First-principles data

ordered Si0.5Sn0.5 [Imm2]
functional: HSE06
theoretical min. direct gap: 0.221 eV

ordered MgS0.5Se0.5 [P3m1]
functional: PBE0@PBE
theoretical min. direct gap: 4.522 eV

BiTaO4 [Cmmm]
functional: PW91
theoretical min. direct gap: 1.961 eV
lab value: BiTaO4 (P-1): band gap 3.06 eV (powder, UV-vis diffuse reflectance)

ScInS3, atomically thin sheet, with the lattice vectors of ScInSe3
functional: GLLB-SC
theoretical min. direct gap: 2.168 eV

CdSiN2 [R3m], with the lattice vectors of ZnSiN2
functional: HSE06
theoretical min. direct gap: 1.266 eV

ordered Si0.5Ge0.5 [Pmma], (010) in-plane biaxial strain of -3%
functional: rSCAN
theoretical min. direct gap: 0.350 eV

GaAl5P3As3 [P3m1]
functional: PBEsol+D3(BJ)
theoretical min. direct gap: 1.477 eV

MgY2Te4 [P-6m2], (0001) in-plane biaxial strain of +2%, no out-of-plane cell relaxation
functional: HSE06@PBE
theoretical min. direct gap: 1.998 eV

ZrSSe, atomically thin sheet
functional: r2SCAN
theoretical min. direct gap: 1.054 eV

Li4SrSe2I2 [P4/mmm]
functional: HSEsol
theoretical min. direct gap: 2.969 eV

In2Al2BN5 [R3m]
functional: vdW-DF-cx
theoretical min. direct gap: 0.457 eV

ordered Ga0.5Al0.5N [R3m], (0001) in-plane biaxial strain of +2%
functional: HSE06@PBE
theoretical min. direct gap: 3.555 eV